Calculated properties

LDA predicts that ordered CdSe0.5Te0.5 (P3m1) (remark: without LO-TO splitting) has a highest phonon wavenumber at q = 0 (without LO–TO splitting) of 183 cm⁻¹.
PBE predicts that KRbMn2F6 (Fm-3m) has a volume of 15.6 Å3/atom.
r2SCAN gives Zr3Ti3In2C2 (P-4m2) ((001)-plane biaxial strain: +2.25%) a near-Fermi-level density of states (DOS, window half-width ≈ 0.2 eV) of 0.682 states/eV per atom.
GW (G0W0@LDA) predicts that cubic strontium hafnium oxide (Pm-3m) has a computed bandgap energy of 5.69 eV. In the lab, it shows a band gap of 6.1 eV (cubic perovskite).
MS2 predicts that LaCo2As2 (I4/mmm) has a magnetic moment of 0.34 μ_B/atom. As measured, it has a saturation moment per atom of 0.2 μB (single crystal, 2 K, magnetization against field).
PBEsol predicts that ordered NiGe0.5Si0.5 (P21/m) has a mass per unit volume of 7.257 g/cc, a mean NN distance of 2.292 Å, a unit-cell parameter a of 5.219 Å, a lattice constant b of 3.385 Å, a lattice parameter c of 5.650 Å and a conventional unit cell angle β of 90.09 deg.
PBE gives Co2PdSi6 (P-3m1) (with the lattice vectors of Co2NiSi6) a near-Fermi-level density of states (DOS, window half-width ≈ 0.2 eV) of 0.232 states/eV per atom.
PBE+D3(BJ) gives Sc2SeTe2 (R-3m) a computed bandgap energy of 0.00 eV.
PBE gives ordered Cd0.5Zn0.5Te (R3m) ((0001)-plane biaxial strain: +2%) a computed direct gap Eg,dir of 0.620 eV.
PBE predicts that ordered Sn1.5Si3.5C (P3m1) (pressurized to 2 GPa) has a near-Fermi-level density of states (DOS, window half-width ≈ 0.4 eV) of 0.197 states/eV per atom.
r2SCAN predicts that ScAlNb2O8 (C222) ((010)-plane biaxial strain: +2.4%) has a distance from Sc to its farthest first-shell neighbor of 2.120 Å and a perpendicular strain ε⊥ along the (010) normal of -2.915 %.
PBEsol predicts that VWMoSi6 (Fmm2) has an E_form of -0.53 eV atom⁻¹.
PBEsol predicts that MnRu (Pm-3m) has a magnetic moment of 1.51 μ_B/atom.
rVV10 gives Ni2FeClBr5 (P3m1) a computed bandgap energy of 0.00 eV.
PBEsol gives MgZnO2 (P3m1) a mass per unit volume of 4.260 g/cc, a mean NN distance of 1.973 Å, a unit-cell parameter a of 3.267 Å, a lattice parameter c of 5.130 Å and a shortest Zn–X distance (X any atom) of 1.981 Å.
r2SCAN predicts that SrCaRu2O6 (Imm2) ([100] axis strained uniaxially by +2%) has a magnetic moment of 0.40 μ_B/atom.
PBEsol predicts that ordered Ba0.75Ca0.25 (Fm-3m) has a near-Fermi-level density of states (DOS, window half-width ≈ 0.2 eV) of 1.407 states/eV per atom and a structural energy difference relative to the P63/mmc form of -91.26 meV atom⁻¹.
revTPSS gives InB3N2P2 (P3m1) a computed bandgap energy of 0.00 eV.
MACE-MPA-0 (machine-learned potential) gives Zr6NiTe2 (P-62m) an E_form of -0.57 eV atom⁻¹.
HSE06 predicts that a sheet of GeBiSbTe4 (+1% biaxial strain in its plane) has a computed bandgap energy of 0.53 eV.
PET-OMat-S (machine-learned potential) predicts that VCr3N4 (Pmmm) (remark: not the ground state) has a polycrystalline shear modulus in the Voigt-Reuss-Hill approximation of 109.7 GPa, a Young's modulus E in the Hill approximation of 290.9 GPa, a Hill-averaged Poisson ratio of 0.326, a longitudinal sound velocity vl (polycrystalline) of 8.256 km s⁻¹, an aggregate shear-wave velocity VS of 4.195 km s⁻¹ and a ΘD (elastic) of 679.1 K.
r2SCAN gives titanium monosilicide (Cmmm) a frequency of the lowest Γ-point optical mode (negative values denote imaginary frequencies) of 149.4 cm⁻¹.
PBE predicts that Cr2Pt3P2 (C2/c) has a magnetic moment of 0.71 μ_B/atom.
LDA predicts that MnO (I-4m2) (+1.5% biaxial strain in the (001) plane, other dimensions held) (remark: doubtful: the average over energy may be far from the value at the Fermi level itself, and can even change the other way) has a near-Fermi-level density of states (DOS, window half-width ≈ 0.4 eV) of 0.090 states/eV per atom.